Simulation summary

With OFR2, we obtain for La2Ni3ZnSb4 in P-4m2 (remark: doubtful: the average over energy may be far from the value at the Fermi level itself, and can even change the other way) an average DOS within approximately ±0.2 eV of the Fermi level of 0.396 states/eV per atom.
With r2SCAN, we obtain for ZrRu5Si4 in P4/mmm a cell volume per atom of 13.3 Å^3/atom.
Calculations on Ca2Ir4CdSi3 in P-4m2 with SevenNet-l3i5 (machine-learned potential) yield an enthalpy of formation of -0.67 eV per atom.
Calculations on MgHfO3 in P4mm with WC yield a theoretical band gap of 2.09 eV.
With r2SCAN, we obtain for Al₄BN₄As in R3m (under 1 GPa pressure) a unit cell dimension a of 2.952 Å, a c lattice constant of 46.14 Å, a ρ_calc of 3.571 g/cc and a mean nearest-neighbour distance of 1.838 Å.
With rev-vdW-DF2, we obtain for W2NbSe6 in Cm an average DOS within approximately ±0.2 eV of the Fermi level of 0.426 states/eV per atom.
Calculations on V₃SSe₅ in Cm with rev-vdW-DF2 yield an enthalpy of formation of -0.77 eV per atom.
Calculations on ordered BiSbSe₀.₅Te₂.₅ in Cm with r2SCAN+D3(BJ) yield a harmonic average of the effective mass of holes over crystal directions of 0.169 m₀.
Calculations on TaRhCoZn in F-43m (+3.6% biaxial strain in the (110) plane, other dimensions held) with PET-OMat-S (machine-learned potential) yield a total energy per atom referenced to zero strain of 45.83 meV/atom and a mean in-plane normal stress in the tension-positive convention of 13.29 GPa.
With PBEsol, we obtain for Ruddlesden–Popper Sr₃V₂O₇ (+3.6% strain applied along the [100] axis) an average DOS within approximately ±0.4 eV of the Fermi level of 0.324 states/eV per atom and a maximum site-projected spin moment of 0.000 Bohr magnetons.
Calculations on C₁₈H₈N₄O₂ in P2₁/c (under 2 GPa pressure) with MACE-MPA-0+D3(BJ) (machine-learned potential) yield a lowest optical-branch frequency at the BZ center (negative for an imaginary mode) of 37.42 cm-1.
Measurements on Zn2PN3 (Cmc21) find a band gap of 3.8 eV (powder, 295 K, diffuse reflectance). Calculations on wurtzite-derived Zn₂PN₃ with HSE06 yield a theoretical band gap of 4.17 eV.